First-principles data

Task: estimate the HSE06@PBE result for Cs2PbSnI6 (space group Pmc21) ((001)-plane biaxial strain: +1.5%, cell clamped out of plane).
Answer: computed smallest direct gap 2.800 eV
In experiments on Cs2PbSnI6 (alloy, Pnma), the band gap is 1.35 eV (film, optical absorption onset).

Q: What does PBE0 give for BaSrHf2O6 (space group P4/mmm) (at 5 GPa)?
A: The computed smallest direct gap is 6.247 eV.